First-principles data

MgFeGa [C2/c] by r2SCAN meta-GGA → cell volume per atom 15.3 Å³ per atom
CrSiTeO7 [P1] by r²SCAN+rVV10 → cell volume per atom 12.1 Å³ per atom
Mn4Pt3Al4 [P4/mmm] by r2SCAN meta-GGA → cell volume per atom 15.1 Å³ per atom
YF3 [Pm-3m] by r2SCAN meta-GGA → cell volume per atom 20.6 Å³ per atom; vs experimental value: YF3 (Pnma): volume 11.96 Å³/atom (diffraction)
C3Sb4 [P-3m1] by r²SCAN+rVV10 → cell volume per atom 22.8 Å³ per atom
CaIn2TiO6 [R3] by r2SCAN meta-GGA → cell volume per atom 12.4 Å³ per atom
Zn3(PO4)2 [Fdd2] by r2SCAN meta-GGA → cell volume per atom 12.6 Å³ per atom; vs experimental value: Zn3(PO4)2 (C2/c): volume 12.80 Å³/atom (diffraction)
ordered HgTe0.5Se0.5 [P2/m] by r²SCAN+rVV10 → cell volume per atom 30.3 Å³ per atom
Zn3GaN3 [C2/c] by r2SCAN meta-GGA → cell volume per atom 11.6 Å³ per atom
In2IrO5 [Pnma] by r2SCAN meta-GGA → cell volume per atom 12.1 Å³ per atom
HfTa2N4H2 [P-3m1] by r2SCAN meta-GGA → cell volume per atom 9.9 Å³ per atom
HgSiS2F6 [P-1] by HSEsol → cell volume per atom 15.0 Å³ per atom